Simulation summary

Fe4Ni5 (I4/m, tetragonal) by PBEsol+DMFT => max. long-lived d moment (PM state) 1.938 μB, highest instantaneous on-site magnetic moment of the d electrons 2.425 μB
Cd4MnSe4Te (I-4, tetragonal) by PBEsol+DMFT => max. long-lived d moment (PM state) 4.830 μB, highest instantaneous on-site magnetic moment of the d electrons 4.848 μB
ordered Ta0.5Nb0.5N (Imm2, orthorhombic), (001)-plane biaxial strain: -2% by PET-OMAD-S+D3(BJ) (machine-learned potential) => volume 10.1 Å3/atom
FrCsPtH2 (P4/mmm, tetragonal) by LAK (remark: doubtful: it includes the strain energy of another functional's geometry) => enthalpy of formation -0.48 eV/atom
Co2NiAl3 (P3m1, trigonal) by SevenNet-0 (machine-learned potential) => enthalpy of formation -0.08 eV/atom
Mg2Hg3ZnS6 (P3m1, trigonal), at p = 1 GPa by r2SCAN0 => calculated E_gap 2.40 eV
MgLa2ZrO6 (R-3, rhombohedral), (0001)-plane biaxial strain: +0.5% by DFT-PBEsol => energy at which optical absorption first reaches 10 per micrometre 4.650 eV, reflectivity at 589 nm 15.82 %, refractive index n (λ = 589 nm) 2.321, extinction coefficient k at 589 nm 0.000, refractive index n (λ = 193 nm) 2.490, extinction coefficient k at 193 nm 1.063
FeCoRuGe (P3m1, trigonal), ordered P3m1 structure with 67% unlike-atom pairs by hybrid DFT (HSE06) (remark: doubtful: it includes the strain energy of another functional's geometry) => enthalpy of formation -0.41 eV/atom
Ru2RhAl4 (R-3m, rhombohedral) by DFT (r2SCAN) => lattice parameter a 4.200 angstrom, lattice constant c 20.14 angstrom, mass per unit volume 6.686 g cm⁻³, ⟨d_NN⟩ 2.507 angstrom
rock-salt ZrN by CHGNet 0.3.0 (machine-learned potential) => volume 12.3 Å3/atom [measured: volume = 11.99 Å³/atom (diffraction)]
RuPd3GeSi3 (R3, rhombohedral) by MACE-MPA-0 (machine-learned potential) => enthalpy of formation -0.45 eV/atom
CH3Cl3Sn (Pnma, orthorhombic), at p = 2 GPa by HSE06+D3(BJ) => calculated lowest direct band-gap energy E_dir 4.995 eV
WPtNi4Si6 (P4mm, tetragonal) by HSEsol => DOS within ~0.4 eV of E_F 0.222 states/eV per atom
ordered CsLaS0.5Se1.5 (P3m1, trigonal) by DFT-PBEsol => calculated E_gap 2.11 eV
Mg2ZrTaN4 (Cmmm, orthorhombic) by DFT-PBEsol => volume 10.6 Å3/atom
NiGeO3 (R-3, rhombohedral) by SevenNet-0 (machine-learned potential) (remark: without LO-TO splitting) => highest optical phonon frequency at Γ 632 cm⁻¹
C6H23N3NiO7Se (P-1, triclinic) by vdW-DF-cx (remark: doubtful) => directionally averaged hole effective mass (harmonic mean) 8.422 m₀
ordered Sn0.5Si0.5N (Ima2, orthorhombic), at p = 10 GPa by DFT-PBEsol => volume 11.8 Å3/atom
C6H28N6S6Ge2 (P-1, triclinic) by DFT-PBEsol => K_0 16 GPa
LiCdInTe2Se (P1, triclinic), ordered P1 structure with 56% unlike-atom pairs by DFT-PBEsol => volume 30.6 Å3/atom
HgMg7S6Se2 (P3m1) by SOGGA11-X => calculated E_gap 4.28 eV
Li3TaNb2Co3Al3 (Imm2), Imm2 order with 100% unlike pairs by HISS => calculated E_gap 1.32 eV
KO2I (C2/c, monoclinic) by HSE06+BSE => exciton binding energy (lowest direct state) 1.516 eV
Fe2BiSbO8 (Immm) by HLE17 => magnetic moment 0.00 μ_B/atom